Calculated properties

formula & space group & case & functional & remark & ionization potential [eV] & lab value \\
\hline
Sc$_{2}$ErLaO$_{6}$(010) slab & Pmc2$_{1}$ & - & r2SCAN & 4f levels left out & 5.5 & - \\
Y$_{2}$S$_{3}$(001) slab & P$\bar{4}$m2 & - & r2SCAN & - & 6.4 & - \\
La$_{2}$Si$_{2}$P$_{5}$H(102) slab & P2$_{1}$ & - & r2SCAN & - & 4.3 & - \\
CuNaB$_{3}$Se(001) slab & I4/mmm & - & r2SCAN & - & 3.9 & - \\
Ca2Be3N3F & Cmce & (100) surface & r2SCAN & - & 5.5 & - \\
α-SnS(100) slab & - & - & r2SCAN+rVV10 & - & 4.6 & ionisation energy 4.87 eV (orthorhombic (GeS-type, Pnma), (100) face, XPS secondary cut-off) \\
Cu$_{3}$NaS$_{2}$(0001) slab & R$\bar{3}$m & - & r2SCAN+rVV10 & - & 3.5 & - \\
SmHgW2O8 & P-1 & (011) surface & r2SCAN+rVV10 & 4f levels left out & 7.7 & - \\
α-GaAgO$_{2}$(01$\bar{1}$2) slab & - & - & r2SCAN & - & 5.5 & - \\
delafossite GaCuO$_{2}$(01$\bar{1}$2) slab & R$\bar{3}$m & - & r2SCAN & - & 4.9 & - \\
SnZn$_{2}$BeP$_{2}$Te$_{2}$(114) slab & P$\bar{4}$m2 & - & r2SCAN+rVV10 & - & 5.4 & - \\
Sn$_{5}$PoTe$_{4}$(001) slab & I4/m & - & r2SCAN+rVV10 & - & 4.4 & - \\
CsTa3O8 & R-3c & (01-12) surface & r2SCAN & - & 6.1 & - \\
AuRb(100) slab & Fm$\bar{3}$m & - & r2SCAN+rVV10 & - & 5.0 & - \\
ReHg$_{2}$O$_{5}$(001) slab & P$\bar{1}$ & - & r2SCAN & - & 8.3 & - \\
MnSiN2 & Pna21 & (100) surface & r2SCAN & - & 4.2 & - \\
CrLiO$_{2}$(101) slab & Pnma & - & r2SCAN & - & 3.1 & - \\
SrBaPH(102) slab & P2$_{1}$/c & - & r2SCAN+rVV10 & - & 3.2 & - \\
Li2Ba3Te2F4 & I4/mmm & (105) surface & r2SCAN & - & 3.8 & - \\
Ca$_{4}$LiNaSb$_{2}$O$_{2}$(100) slab & P4/mmm & - & r2SCAN+rVV10 & - & 2.3 & - \\
BeB$_{2}$CN$_{4}$(110) slab & I$\bar{4}$ & - & r2SCAN & - & 5.8 & - \\
In2LiPTe2 (001) surface & I-4m2, #119 & - & r2SCAN+rVV10 & - & 4.4 & - \\
MgBa$_{3}$Te$_{2}$S$_{3}$(100) slab & P2$_{1}$ & - & r2SCAN+rVV10 & - & 3.8 & - \\
La$_{2}$O$_{4}$(11$\bar{1}$) slab & C2/m & - & r2SCAN & - & 5.0 & - \\
Rb2PbUO6 & Fm-3m & (100) surface & r2SCAN & - & 4.5 & - \\
GaYBa$_{2}$O$_{5}$(100) slab & P2$_{1}$/c & - & r2SCAN & - & 5.3 & - \\
WPdAg$_{2}$S$_{4}$(100) slab & P$\bar{4}$2m & - & r2SCAN & - & 3.9 & - \\
ZrNb3O6 & P6322 & (0001) surface & r2SCAN & - & 3.5 & - \\
K$_{2}$Hf$_{3}$O$_{8}$(010) slab & Cmcm & - & r2SCAN & - & 3.5 & - \\
AlAsO$_{4}$(100) slab & I$\bar{4}$ & - & r2SCAN & - & 8.8 & - \\
NiAs-type MgTe(11$\bar{2}$4) slab & P6$_{3}$/mmc & - & r2SCAN & - & 5.3 & - \\
Sr2Mg2Sb3 & C2/m & (10-1) surface & r2SCAN+rVV10 & - & 3.7 & - \\